ordered SnS₀.₅Se₀.₅ (No. 166), at the lattice parameters of Pb₂SSe; PET-OMat-S (machine-learned potential) (remark: without LO-TO splitting); ω_max(Γ): 157 cm-1
TiW (No. 65), under biaxial strain of -0.8% in the (010) plane; DFT-PBE (remark: without LO-TO splitting); ω_max(Γ): 237 cm-1
InGa₂As₃ (No. 119), under biaxial strain of +0.8% in the (001) plane; CHGNet 0.3.0 (machine-learned potential) (remark: without LO-TO splitting); ω_max(Γ): 180 cm-1
ordered Ge₀.₂₅Si₀.₇₅ (No. 115), under biaxial strain of +3% in the (100) plane; DFT (LDA) (remark: without LO-TO splitting); ω_max(Γ): 481 cm-1; vs experimental value: Ge0.25Si0.75 (diamond-type random alloy, Fd-3m): highest zone-centre phonon 502 cm⁻¹ (film, 300 K, Raman scattering)
In₂AlSb₃ (No. 119); PBE+D3(BJ) (remark: without LO-TO splitting); ω_max(Γ): 312 cm-1
Ti2SiGe (P2/m), +1.5% biaxial strain in the (001) plane; DFT-PBEsol (remark: without LO-TO splitting); ω_max(Γ): 338 cm-1
KLaZr₂O₆ (No. 123), at the lattice parameters of KLaTi₂O₆; DFT-PBE (remark: without LO-TO splitting); ω_max(Γ): 983 cm-1
CoNiAl2 (P4/mmm), +1.2% biaxial strain in the (100) plane; EAM (force field) (remark: without LO-TO splitting); ω_max(Γ): 353 cm-1
SnCdSeTe (No. 160); rVV10 (remark: without LO-TO splitting); ω_max(Γ): 125 cm-1
EuAlGe (P-6m2); DFT-r2SCAN (remark: without LO-TO splitting); ω_max(Γ): 368 cm-1
TaMg (Pm-3m); DFT-r2SCAN (remark: without LO-TO splitting); ω_max(Γ): 304 cm-1
ordered Ga₀.₅Al₀.₅Sb (No. 115), at a pressure of 1 GPa; PET-OMAD-S (machine-learned potential) (remark: without LO-TO splitting); ω_max(Γ): 330 cm-1